How well do first-principles methods describe Ti2SnC MAX phase (P63/mmc)?

Density
- measured: 6.4 g/cm³ (theoretical density from lattice parameters)
- calculated, r2SCAN: 6.32 g/cm³
- calculated, PBE: 6.24 g/cm³
- calculated, PBEsol: 6.463 g/cm³

Shear modulus
- measured: 83.9 GPa
- calculated, HSE06: 103 GPa
- calculated, vdW-DF2: 74.1 GPa
- calculated, PBE: 92.2 GPa
- calculated, RPBE: 87.3 GPa
- calculated, OFR2: 99.3 GPa
- calculated, SCAN: 102 GPa
- calculated, r2SCAN+rVV10: 103 GPa
- calculated, PBEsol: 101 GPa
- calculated, PBE0: 111 GPa
- calculated, MS2: 100 GPa
- calculated, r2SCAN: 100 GPa
- calculated, optB88-vdW: 92 GPa
- calculated, r2SCAN0: 114 GPa
- calculated, LDA: 106 GPa